When CuAlSe2 (I-42d) is measured, the volume is 21.54 Å³/atom (diffraction).
Task: estimate the SCAN result for chalcopyrite CuAlSe$_2$ (space group I$\bar{4}$2d).
Answer: cell volume per atom 21 A^3/atom

Q: What does PET-OMat-S+D3(BJ) (machine-learned potential) give for COS (space group R3m)?
A: The cell volume per atom is 21 A^3/atom.

Q: What does r²SCAN give for Sc$_2$PdSb$_3$ (space group P$\bar{4}$m2)?
A: The ΔH$_f$ is -0.7 eV per atom.

Task: estimate the PET-MAD-S 1.6 (machine-learned potential) result for In$_3$Ga$_4$BSb$_8$ (space group P3m1) (-2.4% [11$\bar{2}$0] uniaxial strain).
Answer: cell volume per atom 29 A^3/atom

Q: What does MACE-MPA-0 (machine-learned potential) give for LaRuSnSi (space group P21/m) (on the lattice of LaRuGeSi)?
A: The Hill shear modulus is 54.16 GPa, the Young's modulus (Voigt–Reuss–Hill average) is 146.0 GPa, the isotropic Poisson ratio (VRH) is 0.348, the longitudinal wave velocity of the polycrystalline aggregate is 5.348 km/s, the isotropic aggregate V$_S$ is 2.582 km/s and the Debye temperature derived from elastic moduli is 319.6 K.

Q: What does HISS give for Zr3Pt4P4 (space group I-42m)?
A: The calculated smallest direct gap is 1.625 eV and the hole eff. mass (directional harmonic avg.) is 0.296 mₑ.

Task: estimate the SevenNet-0 (machine-learned potential) result for AgCuS (space group Cmcm) (-2% biaxial strain parallel to (001)).
Answer: lowest zone-centre optic mode frequency (negative when imaginary) 33.83 cm⁻¹

Q: What does r²SCAN give for Al$_5$P$_2$As$_2$Sb (space group R3m)?
A: The cell volume per atom is 23 A^3/atom.